First-principles data

* RuCoNi2Si8 in P4mm, -0.5% biaxial strain in the (001) plane: GGA-PBE a 3.816 Å, c-axis lattice parameter 11.19 Å, calculated density 5.117 g cm⁻³, mean distance to the closest neighbouring atom 2.336 Å, shortest bond length from Si to its first coordination sphere 2.293 Å, d_max from Si to its first coordination shell 3.074 Å
* ordered Hf0.4Ti0.6N in R-3m, -1% uniaxial strain along [0001]: GGA-PBEsol a 3.084 Å, c-axis lattice parameter 36.86 Å, calculated density 9.360 g cm⁻³, mean distance to the closest neighbouring atom 2.150 Å, shortest bond length from Ti to its first coordination sphere 2.115 Å, d_max from Ti to its first coordination shell 2.164 Å
* KBe2BO3F2 in R-3c, -1.2% uniaxial strain along [0001]: GGA-PBEsol a 4.434 Å, c-axis lattice parameter 37.20 Å, calculated density 2.421 g cm⁻³, mean distance to the closest neighbouring atom 1.595 Å, shortest bond length from F to its first coordination sphere 1.529 Å, d_max from F to its first coordination shell 1.529 Å [experimental value: unstrained KBe2BO3F2 (R-3c): a = 4.42, c = 37.487 Å (291 K, diffraction); unstrained KBe2BO3F2 (R32): density 2.41 g/cm³ (single crystal)]
* SnCl4 (tin(IV) chloride) in P2/c: PBE+D3(BJ) a 6.348 Å, unit cell dimension b 7.264 Å, c-axis lattice parameter 6.219 Å, calculated density 3.179 g cm⁻³, mean distance to the closest neighbouring atom 2.414 Å, lattice angle β of the conventional cell 108.3 °
* La2CoNiS6 in R-3: GGA-PBE a 6.775 Å, c-axis lattice parameter 14.16 Å, calculated density 5.201 g cm⁻³, mean distance to the closest neighbouring atom 2.437 Å
* Rh2NiCu in Cm, -0.75% uniaxial strain along [100]: LDA a 9.326 Å, unit cell dimension b 2.633 Å, c-axis lattice parameter 4.374 Å, calculated density 11.34 g cm⁻³, mean distance to the closest neighbouring atom 2.516 Å, shortest bond length from Cu to its first coordination sphere 2.506 Å
* ordered In0.5Al0.5P in R3m, +2.4% uniaxial strain along [11-20]: r²SCAN a 4.020 Å, c-axis lattice parameter 39.35 Å, calculated density 3.628 g cm⁻³, mean distance to the closest neighbouring atom 2.429 Å, shortest bond length from Al to its first coordination sphere 2.357 Å, d_max from Al to its first coordination shell 2.455 Å
* HfWCoSi2 in I-4m2, -1.5% biaxial strain in the (001) plane: GGA-PBEsol a 3.670 Å, c-axis lattice parameter 10.80 Å, calculated density 10.90 g cm⁻³, mean distance to the closest neighbouring atom 2.442 Å, shortest bond length from W to its first coordination sphere 2.409 Å, d_max from W to its first coordination shell 2.595 Å
* 24R-silicon carbide, +1.2% biaxial strain in the (0001) plane: GGA-PBE a 3.132 Å, c-axis lattice parameter 60.59 Å, calculated density 3.104 g cm⁻³, mean distance to the closest neighbouring atom 1.901 Å, shortest bond length from Si to its first coordination sphere 1.899 Å, d_max from Si to its first coordination shell 1.914 Å [experimental value: unstrained SiC (21R, R3m): a = 3.073, c = 52.78 Å; unstrained SiC (phase not stated): density 3.22 g/cm³ (true density)]
* La3Y3TaNbO14 in P1, +1.6% biaxial strain in the (001) plane: GGA-PBEsol a 6.604 Å, unit cell dimension b 6.625 Å, c-axis lattice parameter 7.536 Å, calculated density 6.351 g cm⁻³, mean distance to the closest neighbouring atom 2.109 Å, shortest bond length from O to its first coordination sphere 1.941 Å
* V2O5 in I4/mmm, at 1.5 GPa: GGA-PBE a 4.971 Å, c-axis lattice parameter 8.745 Å, calculated density 2.795 g cm⁻³, mean distance to the closest neighbouring atom 1.786 Å, average distance from the V site to its 5 nearest neighbors 1.799 Å [experimental value: V2O5 (orthorhombic, Pmmn) at ambient pressure: density 3.36 g/cm³]
* Mg2Sn2As3 in R3m, -1% biaxial strain in the (10-10) plane: GGA-PBE a 4.068 Å, c-axis lattice parameter 35.01 Å, calculated density 5.116 g cm⁻³, mean distance to the closest neighbouring atom 2.738 Å, shortest bond length from Mg to its first coordination sphere 2.641 Å, d_max from Mg to its first coordination shell 2.943 Å
* ZrTiSi2 in Pmc21, +1% uniaxial strain along [001]: r²SCAN a 3.704 Å, unit cell dimension b 5.160 Å, c-axis lattice parameter 6.863 Å, calculated density 4.944 g cm⁻³, mean distance to the closest neighbouring atom 2.540 Å, shortest bond length from Ti to its first coordination sphere 2.669 Å
* Sc2Ge2Te5 in P-3m1, +0.75% biaxial strain in the (0001) plane: rev-vdW-DF2 a 4.201 Å, c-axis lattice parameter 16.97 Å, calculated density 5.592 g cm⁻³, mean distance to the closest neighbouring atom 2.924 Å, shortest bond length from Te to its first coordination sphere 2.849 Å, d_max from Te to its first coordination shell 3.073 Å
* Sn2Ge2SeTe3 in Cm: GGA-PBE a 7.718 Å, unit cell dimension b 4.309 Å, c-axis lattice parameter 14.51 Å, calculated density 5.938 g cm⁻³, mean distance to the closest neighbouring atom 2.852 Å, lattice angle β of the conventional cell 101.9 °
* ordered Na0.5Li0.5S in P63/mmc, +0.75% biaxial strain in the (0001) plane: GGA-PBE a 4.212 Å, c-axis lattice parameter 10.48 Å, calculated density 1.940 g cm⁻³, mean distance to the closest neighbouring atom 2.458 Å, shortest bond length from Li to its first coordination sphere 2.658 Å, d_max from Li to its first coordination shell 2.658 Å